First-principles data

crystal & space group & system & lab value & method & volume per atom [Å^3/atom] \\
\hline
Al2CdZr & P4/mmm & - & - & r2SCAN meta-GGA & 18.3 \\
Zn2HgMgTeSe3 & Cm & - & - & HSE06 hybrid DFT & 26.8 \\
Bi2FeBa7O2 & I4/mmm & - & - & MACE-MPA-0 (machine-learned potential) & 36.5 \\
NiCo6Ru & P4/mmm & - & - & SOGGA & 10.5 \\
Al3Ru2 & I4/mmm & (001) biaxial strain, ε = -1% & - & DFT (PBEsol) & 13.3 \\
SnGe2C & P3m1 & - & - & r2SCAN+rVV10 & 20.9 \\
MoTi3Si4 & Pmmm & (001) biaxial strain, ε = -3% & - & PET-MAD-S 1.6 (machine-learned potential) & 14.0 \\
rhombohedral graphite (C) & R-3m & uniaxial strain ∥ [11-20]: +0.75% & unstrained C (R-3m): volume 8.74 Å³/atom (diffraction) & r2SCAN+rVV10 & 8.8 \\
YLaO3 & P-6m2 & - & - & DFT (PBEsol) & 20.3 \\
Co6FeSb & P4/mmm & - & - & DFT (PBEsol) & 11.4 \\
UKF6 & R-3 & - & - & r2SCAN meta-GGA & 15.7 \\
C12H30I4N2 & C2/m & under 6 GPa & C12H30I4N2 (C2/m) at ambient pressure: volume 11.72 Å³/atom (295 K, diffraction) & r2SCAN+D3(BJ)-ATM & 8.6 \\
Ag14CoAl & Cmmm & - & - & EAM (force field) & 16.7 \\
MnNi7 & Fm-3m & - & - & MACE-MPA-0 (machine-learned potential) & 11.2 \\
SnInCu2Ni2 & P-6m2 & - & - & SOGGA & 13.9 \\
Co2VNb3Si4 & C2 & - & - & HSE06 hybrid DFT & 13.5 \\
CuSr2O2Cl2 & I4/mmm & uniaxial strain ∥ [110]: +1% & unstrained CuSr2O2Cl2 (I4/mmm): volume 17.63 Å³/atom (diffraction) & PET-OMat-S (machine-learned potential) & 18.3 \\
HgN2 & C2/m & under 1 GPa & - & DFT (PBEsol) & 20.9 \\
In4HgAs4S & R3m & - & - & SOGGA & 27.4 \\
Pb2BiTaO6 & Pmm2 & - & - & SCAN+rVV10 & 16.5 \\
Ni3CoHf4Si4 & Pmm2 & - & - & HISS & 16.1 \\
Ga2Al5P6As & R3m & under 4 GPa & - & PET-OMat-S (machine-learned potential) & 20.3 \\
In2MgS4 & P63mc & - & In2MgS4 (Fd-3m): volume 21.80 Å³/atom (diffraction) & vdW-DF & 25.7 \\
AlGa4N2P3 & R3m & under 10 GPa & - & rMS-RPBEl & 15.3 \\